## Mg3ZnSe4 (space group P3m1)
LDA results
remark: without LO-TO splitting
highest Γ-point phonon frequency: 332 cm^-1

## trigonal LaBiLu₂O₆ (space group P-3m1, #164)
SevenNet-0 (machine-learned potential) results
remark: without LO-TO splitting
highest Γ-point phonon frequency: 557 cm^-1

## 2H-zinc sulfide
PBEsol results
remark: without LO-TO splitting
highest Γ-point phonon frequency: 336 cm^-1
experimental value: ZnS (F-43m): highest zone-centre phonon 278 cm⁻¹ (at 16 K, by Raman scattering)

## hexagonal tungsten disulfide (space group P6₃/mmc, #194), (0001)-plane biaxial strain: -1.5%
PBE+D3(BJ) results
remark: without LO-TO splitting
highest Γ-point phonon frequency: 445 cm^-1
experimental value: unstrained WS2 (P63/mmc): highest zone-centre phonon 438.3 cm⁻¹ (powder, 300 K, infrared reflectance)

## CuCd2GaS4 (space group I-42m), -3.6% biaxial strain in the (100) plane
r2SCAN results
remark: without LO-TO splitting
highest Γ-point phonon frequency: 341 cm^-1

## rhombohedral bismuth antimonide (space group R3m, #160), ε_[0001] = +4.5%, uniaxial
SCAN results
remark: without LO-TO splitting
highest Γ-point phonon frequency: 124 cm^-1

## trigonal zirconium diselenide (space group P-3m1, #164), +2% [1-100] uniaxial strain, lateral dimensions fixed
GFN1-xTB (tight binding) results
remark: doubtful: it relaxed to a cell whose proportions differ from the given one's by over 8%; without LO-TO splitting
highest Γ-point phonon frequency: 180 cm^-1

## trigonal Zn₂HgS₂Se (space group P3m1, #156)
Stillinger-Weber (force field) results
remark: without LO-TO splitting
highest Γ-point phonon frequency: 452 cm^-1

## CoNiAl2 (space group P4/mmm), at 4.5 GPa
PBEsol results
remark: without LO-TO splitting
highest Γ-point phonon frequency: 400 cm^-1

## tetragonal ScInAlN₃ (space group I4mm, #107)
PET-OMAD-S (machine-learned potential) results
remark: without LO-TO splitting
highest Γ-point phonon frequency: 695 cm^-1

## trigonal Sc₃YIn₂Ga₃Sb₉ (space group P31m, #157)
MACE-MPA-0 (machine-learned potential) results
remark: without LO-TO splitting
highest Γ-point phonon frequency: 204 cm^-1

## cubic SrTiO3 (space group Pm-3m), +3% biaxial strain in the (001) plane
PBEsol results
remark: without LO-TO splitting
highest Γ-point phonon frequency: 534 cm^-1
experimental value: unstrained SrTiO3 (cubic perovskite, Pm-3m): highest zone-centre phonon 546.1 cm⁻¹ (single crystal, 300 K, FTIR reflectivity)